HSE06 predicts that LaGaSe2 (R-3m) has a calculated smallest valence-to-conduction band separation at the same k-point of 2.12 eV.

HSE06 gives Bi2Mg2Ba (P-3m1, trigonal) a calculated smallest valence-to-conduction band separation at the same k-point of 1.06 eV.

r²SCAN predicts that InOCl (Pmmn, orthorhombic) has a high-frequency dielectric constant of 3.45.

GGA-PBEsol gives Cr3GeC (Cmcm, orthorhombic) a mean atomic volume of 11 A^3/atom.

r²SCAN+rVV10 predicts that Ir2KTe2 (I4/mmm, tetragonal) has a net magnetization of 0.0 μB/atom.

PBEsol, for the best-conducting or the mean polarisation gives IrRh4Sc2P2 (P4/mmm, tetragonal) (wavelength: 450, thickness: 10) a lowest plasmon resonance energy (max-conductivity or avg. polarization) of 17.72 eV.

r²SCAN+rVV10 gives RhNaCs2F6 (Fm-3m, cubic) a calculated smallest valence-to-conduction band separation at the same k-point of 2.54 eV.

an independent-particle absorption spectrum (r²SCAN, shifted to G0W0's gap) predicts that claudetite II (As2O3) has a birefringence at a wavelength of 230 nm of 0.105, an index of refraction at 230 nm of 2.14 and a calculated energy of the absorption threshold above the fundamental gap of 0.19 eV. As measured, As2O3 (P21/c) has a size of the birefringence of 0.14 (claudetite, greatest minus least index) and a refractive index of 1.92 (claudetite).

r²SCAN+rVV10 predicts that NbSnO3F (Pna21, orthorhombic) has a mass density of 5.45 g/cm3 and a cohesive energy of the solid of 5.83 eV per atom.

r²SCAN+rVV10 predicts that KBF4 (F-43m, cubic) (remark: without LO-TO splitting) has a highest Γ-point phonon frequency of 1077 1/cm.

HSE06 predicts that ordered Ge0.5Si0.5O2 (I-4, tetragonal) has a net magnetization of 0.0 μB/atom.

PBEsol, Reuss's bound at 300 K predicts that LaNaS2 (Fd-3m, cubic) has a PBEsol-calculated K_Reuss at 300 K of 39 GPa.

r²SCAN+rVV10 predicts that BaSbO3 (R-3, rhombohedral) (remark: without LO-TO splitting) has a highest Γ-point phonon frequency of 613 1/cm. Experiment gives BaSbO3 (breathing-distorted cubic perovskite, Fm-3m) a highest zone-centre phonon of 672 cm⁻¹ (powder, Raman scattering).

r²SCAN, for one domain at 0 K gives rhombohedral KIO3 a magnitude of d33 along [001] of 63.3 pC/N.

r²SCAN predicts that Sn2Rb2O3 (R-3m, rhombohedral) has a mean atomic volume of 23 A^3/atom. In the lab, it shows a volume of 23.07 Å³/atom (diffraction).

HSE06 predicts that CdBaCs2Sb2 (Pmc21, orthorhombic) has a calculated E_gap of 0.8 eV.